DFT results

Calculations on triclinic CuSO$_{4}$·5H$_{2}$O (P$\bar{1}$, #2) with revTPSS yield a spin moment at the Cu site of 0.72 μB.
In the lab, BaWO4 (I41/a) shows a highest zone-centre phonon of 925 cm⁻¹ (spontaneous Raman). With B3LYP, we obtain for scheelite-type barium tungstate (I4$_{1}$/a, #88) (remark: without LO-TO splitting) a highest optical phonon frequency at Γ of 937 1/cm.
Calculations on Na2CdGe2Se6 (Cc) (on the r2SCAN+rVV10 structure) with HISS yield a calculated band gap of 2.83 eV.
Experiment gives In3Ru (P42/mnm) a Debye temperature of 258 K (single crystal, calorimetric, specific heat). Calculations on tetragonal In$_{3}$Ru (P4$_{2}$/mnm, #136) with HSE06+D3 yield a Debye temperature (Θ$_{D}$) of 323 K.
In the lab, RbTiO(PO4) (Pna21) shows a = 12.963, b = 6.503, c = 10.562 Å (293 K, diffraction, on the paper's own axes). Calculations on RTP (rubidium titanyl phosphate) with optB88-vdW yield an a of 13.024 Å, a lattice constant b of 6.545 Å and a c of 10.577 Å.
In experiments on CoBr2 (P-3m1), the bulk modulus is 24.9 GPa. Calculations on CdI2-type cobalt dibromide with r2SCAN+rVV10 yield a bulk modulus of 26 GPa.
In the lab, CdGeAs2 (I-42d) shows a formation enthalpy of -64.8 kJ/mol. With DFT-LDA, we obtain for chalcopyrite CdGeAs2 (I-42d) an E$_{f}$ of -0.05 eV/atom.
With optB86b-vdW, we obtain for monoclinic bismuth manganite (C2/c, #15) a V/N of 12.1 A^3/atom.
In experiments on RuHf (Pm-3m), the volume is 16.90 Å³/atom (diffraction). With DFT (PBE), we obtain for CsCl-type RuHf a V/N of 17.1 A^3/atom.
Experiment gives FeBO3 (R-3c) a volume of 8.95 Å³/atom (diffraction). Calculations on calcite-type ferric borate with r2SCAN+D4 yield a V/N of 8.9 A^3/atom.
Experimentally, NdPt2 (Fd-3m) has a = 7.694 Å (C15 Cu2Mg type). Calculations on NdPt2 (Fd-3m) with BLYP yield an a of 7.953 Å.
Calculations on mullite-type Ga$_{4}$Bi$_{2}$O$_{9}$ with LAK yield an E$_{f}$ of -1.88 eV/atom.
In the lab, Cr2ZnSe4 (Fd-3m) shows a saturation moment per atom of 0.82 μB (spinel, in a saturating field, 5 K, magnetometry). With r2SCAN-L, we obtain for spinel Cr$_{2}$ZnSe$_{4}$ (remark: in its own antiferromagnetic order) a magnetization M of 0.00 Bohr magnetons per atom.
In the lab, MnTiO3 (R-3) shows a formation enthalpy of -1358.5 kJ/mol (298 K). With SCAN, we obtain for pyrophanite (manganese(II) titanate) an E$_{f}$ of -2.83 eV/atom.
When CdMg3 (P63/mmc) is measured, the Debye temperature is 290 K. Calculations on D019 CdMg$_{3}$ with r2SCAN+rVV10 yield a longitudinal velocity of sound of 4.75 km/s, a shear wave velocity of 2.70 km/s and a Debye temperature (Θ$_{D}$) of 322 K.
Measurements on In2Zn3S6 (P3m1) find a = 3.87, c = 18.9 Å (X-ray diffraction). Calculations on trigonal In$_{2}$Zn$_{3}$S$_{6}$ (P3m1, #156) with HSE06 hybrid DFT yield an a of 3.897 Å and a c of 18.200 Å.
When NiYSi3 (Cmmm) is measured, a = 3.93, b = 21.021, c = 3.96 Å (single crystal, single-crystal X-ray diffraction, on the paper's own axes). Calculations on orthorhombic NiYSi$_{3}$ (Cmmm, #65) with r2SCANh yield an a of 3.916 Å, a lattice constant b of 20.892 Å and a c of 3.946 Å.
Calculations on orthorhombic potassium triniobate (Cmcm, #63) with r2SCANh (remark: the highest of several in any direction) yield a LO phonon frequency at Γ of 1021 1/cm.
With PBE+D3, we obtain for L12 trinickel silicide a V/N of 10.4 A^3/atom.
In experiments on CrCl3 (P3212), the volume is 22.60 Å³/atom (diffraction). With vdW-DF3-opt2, we obtain for monoclinic chromium trichloride a V/N of 21.9 A^3/atom.
With revPBE, we obtain for L10 titanium aluminide a second-order elastic constant C$_{33}$ of 166 GPa, a second-order elastic constant C$_{44}$ of 108 GPa and a second-order elastic constant C$_{66}$ of 41.6 GPa.
Measurements on LaPO4 (P21/c) find a = 6.839, b = 7.075, c = 6.508 Å (monazite, P21/n setting, powder XRD, on the paper's own axes). Calculations on monazite lanthanum orthophosphate with HSE06+D3 yield an a of 6.454 Å, a lattice constant b of 7.032 Å, a c of 8.222 Å and a β of 126.49 degrees.
Measurements on Sb2Se3 (Pnma) find a = 11.788, b = 3.979, c = 11.635 Å (300 K, powder XRD, on the paper's own axes). Calculations on antimonselite (antimony(III) selenide) with optB86b-vdW yield an a of 11.910 Å, a lattice constant b of 4.019 Å and a c of 11.477 Å.
Calculations on A15 GaCr$_{3}$ (Pm$\bar{3}$n, #223) with r2SCAN meta-GGA yield a spin moment at the Cr site of 2.96 μB.
When PdSe2 (Pbca) is measured, the highest zone-centre phonon is 271.5 cm⁻¹ (orthorhombic puckered pentagonal layered, 300 K, Raman). With SCAN, we obtain for orthorhombic palladium diselenide (remark: without LO-TO splitting) a highest optical phonon frequency at Γ of 269 1/cm.
In the lab, BiOCl (P4/nmm) shows a smallest direct gap of 3.5 eV (298 K, optical absorption). With r2SCANh, we obtain for tetragonal bismuthyl chloride (P4/nmm, #129) a calculated E$_{g}$ (direct) of 4.12 eV.
Measurements on Tl2Te3 (C2/c) find a formation enthalpy of -90.2 kJ/mol (at 298 K, by electromotive force measurements). With DFT (PBE), we obtain for monoclinic dithallium tritelluride (Cc, #9) an E$_{f}$ of -0.17 eV/atom.
With vdW-DF-cx, we obtain for orthorhombic bismuth tantalate (Pnna, #52) an E$_{f}$ of -2.31 eV/atom.
Experiment gives GdRu2 (P63/mmc) a saturation moment per atom of 2.1 μB (MgZn2 type, 0 K). With revPBE, we obtain for GdRu2 (P63/mmc) a magnetization M of 2.26 Bohr magnetons per atom.
Calculations on orthorhombic erbium orthoferrite with r2SCAN0 (remark: in its own antiferromagnetic order; 4f moments left out) yield a magnetization M of 0.00 Bohr magnetons per atom.
Measurements on Bi2O3 (P21/c) find a volume of 16.51 Å³/atom (diffraction). Calculations on alpha-Bi2O3 (P21/c) with HSE06+D3 yield a V/N of 15.9 A^3/atom.
As measured, Fe3Sn2 (R-3m) has a = 5.344, c = 19.845 Å (rhombohedral). With PBE+D3, we obtain for kagome Fe3Sn2 (R-3m) an a of 5.271 Å and a c of 19.494 Å.